Calculated properties

Task: estimate the r2SCAN result for Mg4BiAsN6 (space group Cm).
Answer: static ε_r 10

Task: estimate the r2SCAN result for BeCdSSe (space group Pmn21, no. 31) (+2.4% biaxial strain in the (001) plane, other dimensions held).
Answer: static ε_r 9

Task: estimate the PBEsol result for AsLi6Sb (space group P4/mmm, no. 123) (1 + 1 superlattice) (remark: doubtful).
Answer: static ε_r 25

Task: estimate the PBEsol result for BiCa2O6Sc (space group R3, no. 146) (+2.25% shear strain between [0001] and [11-20]).
Answer: static ε_r 17

Q: What does r2SCAN give for CuKNa2O2 (space group I4/mmm, no. 139)?
A: The static ε_r is 9.

Q: What does PBEsol give for Br4Li2Sr (space group C2/m, no. 12)?
A: The static ε_r is 6.

Task: estimate the r2SCAN result for O6STe (space group R-3, no. 148) (on the lattice of TeSeO6) (remark: doubtful).
Answer: static ε_r 34

Task: estimate the PBEsol result for tetragonal BaO2 (space group I4/mmm, no. 139) (-0.75% uniaxial strain along [001]).
Answer: static ε_r 16
Experimentally, unstrained BaO2 (C11, I4/mmm) has a static permittivity of 10.7 (at 2 MHz).

Task: estimate the r2SCAN result for beta-Ge3N4 (space group P63/m, no. 176) (-1% biaxial strain in the (10-10) plane).
Answer: static ε_r 9
When Ge3N4 (phase not stated) is measured, the static permittivity is 6.5 (film).

Task: estimate the PBEsol result for K4SSe (space group P4/mmm, no. 123).
Answer: static ε_r 6

Q: What does PBEsol give for Ag2B2S2SeTe (space group C2, no. 5)?
A: The static ε_r is 13.

Q: What does r2SCAN+D3(BJ) give for Mg2N4SiSn (space group I-42m, no. 121) (-1.5% uniaxial strain along [100])?
A: The static ε_r is 9.

Task: estimate the r2SCAN result for CdMgSTe3Zn2 (space group Cm, no. 8).
Answer: static ε_r 10

Task: estimate the LDA result for BaCdOSe (space group P63mc, no. 186) (-0.75% biaxial strain in the (0001) plane).
Answer: static ε_r 11

Q: What does r2SCAN give for O6SiSrTe (space group P-6c2, no. 188) (on the lattice of BaSiTeO6)?
A: The static ε_r is 10.

Q: What does r2SCAN give for CdLi2SSe2SiTe (space group Cm, no. 8) (+2.4% biaxial strain in the (001) plane, other dimensions held)?
A: The static ε_r is 9.

Task: estimate the PBEsol result for CaAuO2 (space group C2/m).
Answer: static ε_r 18

Q: What does PBEsol give for GeMg4Se5 (space group I4/m, no. 87)?
A: The static ε_r is 50.

Task: estimate the PBEsol result for FLaO3Se (space group P-1, no. 2).
Answer: static ε_r 9

Task: estimate the PBEsol result for CdInO4Sc (space group Imma, no. 74).
Answer: static ε_r 14

Task: estimate the r2SCAN result for AlCdCuTe3 (space group Cm, no. 8) (remark: doubtful).
Answer: static ε_r 11

Task: estimate the PBEsol result for HfZr2PbO8 (space group I-42m).
Answer: static ε_r 67

Q: What does PBEsol give for GaH4Na (space group F-43m, no. 216)?
A: The static ε_r is 17.

Task: estimate the LDA result for fluorite CaF2.
Answer: static ε_r 7
Experiment gives it a static permittivity of 6.8 (fluorite, 298 K, colourless).

Q: What does r2SCAN+D3(BJ)-ATM give for HfTiO4 (space group I41md)?
A: The static ε_r is 184.
In experiments on HfTiO4 (alloy, Pbcn), the static permittivity is 33 (293 K, dielectric measurement at 1 kHz).

Task: estimate the PBEsol result for AlI6K2Tl (space group R3, no. 146) (on the lattice of K2ScTlI6).
Answer: static ε_r 12

Task: estimate the BLYP result for BaN2Zr (space group P4/nmm, no. 129) (at 12 GPa) (remark: doubtful).
Answer: static ε_r 26

Q: What does PBEsol give for wurtz-stannite Cu2MgSe4Si (+2.4% uniaxial strain along [010]) (remark: doubtful)?
A: The static ε_r is 10.

Task: estimate the PBEsol result for Cl2F4Rb2S (space group I4/m, no. 87).
Answer: static ε_r 11

Task: estimate the r2SCAN result for Co4Ge4Nb3Ta (space group P-43m, no. 215).
Answer: static ε_r 31

Q: What does PBEsol give for MoNa2O2Te2 (space group C2/c, no. 15) (remark: doubtful)?
A: The static ε_r is 8.

Task: estimate the r2SCAN result for monoclinic Cu2S3Si.
Answer: static ε_r 10